DFT results

crystal  symmetry  system  experiment  method  remark  ionization potential [eV]
rhombohedral BiSbTe3  R3m  two-dimensional (2D) nanosheet, 1L  -  PBE+rVV10L  -  5.18
Al2PN  -  sheet  -  revTPSS  -  4.56
(110)-oriented zincblende gallium monophosphide surface  -  15.4-Å-thick slab  ionisation energy 6.01 eV ((110) face)  hybrid DFT (HSE06)  -  5.78
BN  P-6m2  sheet, 2 layers  -  HSE06@PBE  doubtful  6.68